r2SCAN gives Pt2AgH2 (space group I4/mmm) a volume per atom of 11.0 Å^3/atom. r2SCAN predicts that GdPdPb (space group P-62m) has a volume per atom of 23.1 Å^3/atom. r2SCAN+rVV10 predicts that BaCu2Al3 (space group P6/mmm) has a volume per atom of 19.0 Å^3/atom. r2SCAN gives Ni5(PO4)4 (space group P-1) a volume per atom of 10.5 Å^3/atom. r2SCAN+rVV10 gives NaTi4Te8 (space group R-3m) a volume per atom of 29.5 Å^3/atom. Experimentally, TiNi (P21/m) has a volume of 13.73 Å³/atom (diffraction). r2SCAN predicts that B2 nickel titanium (space group Pm-3m) has a volume per atom of 13.3 Å^3/atom. r2SCAN gives Mg4ZnSe5 (space group R3m) a volume per atom of 25.5 Å^3/atom. r2SCAN gives HfTaCN (space group P4/mmm) a volume per atom of 11.4 Å^3/atom. PBEsol gives Mo24Si7P (space group Im-3) a volume per atom of 14.3 Å^3/atom. r2SCAN+rVV10 gives PdB26N27 (space group P1) a volume per atom of 9.0 Å^3/atom. As measured, GeSe (Pnma) has a volume of 22.57 Å³/atom (diffraction). r2SCAN+D4 gives rhombohedral GeSe (space group R3m) a volume per atom of 23.2 Å^3/atom. r2SCAN predicts that Si31O60(AsO4) (space group C2) has a volume per atom of 14.4 Å^3/atom. In the lab, NdSe (Fm-3m) shows a volume of 25.40 Å³/atom (diffraction). r2SCAN+rVV10 predicts that rock-salt NdSe (space group Fm-3m) has a volume per atom of 26.3 Å^3/atom. r2SCAN predicts that Co3AgN (space group Pm-3m) has a volume per atom of 11.1 Å^3/atom. r2SCAN gives 2H-LiNbSe2 (space group P6_3/mmc) a volume per atom of 18.2 Å^3/atom. r2SCAN gives Gd8InAl7O24 (space group P-1) a volume per atom of 10.8 Å^3/atom.